{"formula": "triclinic C16H22Br6F2N2Sn", "sg": "P-1, No. 2", "xc": "SevenNet-l3i5+D3(BJ) (machine-learned potential)", "volume [A^3/atom]": 12.0, "experiment": "volume 12.91 Å³/atom (296 K, diffraction)"}